Calculations on a neutral sulfur vacancy (next to 2 Ag and 2 Ti) in Ti3Ag3S8 (space group R-3m, No. 166) (28-atom cell, chemical potentials of the pure elements) with PBEsol yield a formation energy of 1.52 eV.
With HSE06, we obtain for substitutional manganese on the tin site in 4H-tin disulfide (substituted fraction x = 1/18) a theoretical maximum gap around the Fermi energy of 1.608 eV, a theoretical E_LUMO − E_HOMO of 1.608 eV, a total spin moment m_s of the cell of 3 μB and a maximum site-projected spin moment of 3.543 μB. Experimentally, undoped SnS2 (4-layer polytype, P63mc) has a band gap of 2.22 eV (optical absorption).
With HSE06, we obtain for Sn substituting for Pd in ZrPdSi (space group Pnma) (1 in 8) a substitution energy E_sub of 2.96 eV.
With PBEsol, we obtain for a (010)-oriented surface of Zr2TiIr2In3 (space group Amm2, No. 38) (19.3 Å slab) a γ_surf of 1.94 J/m^2.
Calculations on a (111)-oriented surface of PuRh3 (space group Pm-3m, No. 221) (9.1 Å slab) with LDA (VWN) (remark: doubtful: it includes the strain energy of another functional's geometry) yield a γ_surf of 2.32 J/m^2.
Calculations on a neutral rhodium vacancy (site 1 of 5) in ScZr3Rh12 (space group P4/mmm, No. 123) (32-site supercell) with r2SCAN yield an average outward displacement of the defect's nearest neighbors of -0.019 angstrom and a maximum host-atom displacement Δr_max of 0.034 angstrom.
Calculations on La6Cu3Zn10In2Ga9 (space group P2, No. 3) (small pair separation) with LDA (remark: doubtful: it includes the strain energy of another functional's geometry) yield an energy change ΔE on forming the pair from isolated defects of 0.097 eV.
With r²SCAN+D3(BJ), we obtain for S substituting for Br in BaH5O3Br (space group P4/nmm) (1 in 4) a total spin moment m_s of the cell of 1 μB.
Calculations on the (101) surface of Cu2ZrF8 (space group I422) (14.1 Å film) with HISS yield a theoretical energy gap of 6.08 eV.
With HSE06, we obtain for substitutional chromium on the titanium site (site 1 of 2) in HfTi2NbN4 (space group P4mm, No. 99) (substituted fraction x = 1/8) a density of states N(E) averaged over approximately E_F ± 0.4 eV of 0.312 states/eV per atom, a spin polarization around the Fermi energy of -5.88 % and a maximum site-projected spin moment of 2.341 μB.
Calculations on a (110)-oriented surface of SrPdTe (space group I41md, No. 109) (4.7 Å slab) with r²SCAN+rVV10 yield a VBM depth below vacuum of 3.88 eV.
Calculations on a slab cut parallel to the (101) plane of Y3Rh2Sn (thickness t ≈ 10 Å (ordered-cell indices), Pt substitution at the outermost Rh sites) with LDA yield a workfunction of 3.94 eV.
Calculations on PtAu5Zn2 (space group Pm, No. 6) (small pair separation) with HSEsol yield a density of states N(E) averaged over approximately E_F ± 0.4 eV of 0.279 states/eV per atom.
With r2SCAN, we obtain for substitutional germanium on the phosphorus site in MgHgSn2P4 (space group I-4, No. 82) (substituted fraction x = 1/16) a substitution energy E_sub of 1.38 eV.
Calculations on a (10-10)-oriented surface of RhGe4 (space group P3121, No. 152) (14.3 Å slab) with HSE06 yield a density of states N(E) averaged over approximately E_F ± 0.2 eV of 0.239 states/eV per atom.
With PBEsol, we obtain for Co substituting for Cd in wurtzite CdTe (space group P63mc) (1 in 18) a total spin moment m_s of the cell of 3 μB and a maximum site-projected spin moment of 2.049 μB.